Simulation summary

## stishovite (SiO2) (P42/mnm)
HSE06 results
lattice parameter a: 4.180 Å
cell length c: 2.662 Å
ρ$_{calc}$: 4.290 g/cm^3
mean distance to the closest neighbouring atom: 1.756 Å
minimum interatomic distance: 1.756 Å
measured: a = 4.179, c = 2.665 Å (powder), density = 4.28 g/cm³ (stishovite, ambient conditions)

## Al$_{6}$Ge$_{5}$ (aluminum germanide) (No. 167), carbon substituting for aluminum, 2.78% C
PBEsol results
lattice parameter a: 11.38 Å
cell length c: 11.54 Å
ΔV$_{atom}$/V$_{atom}$: -1.563 %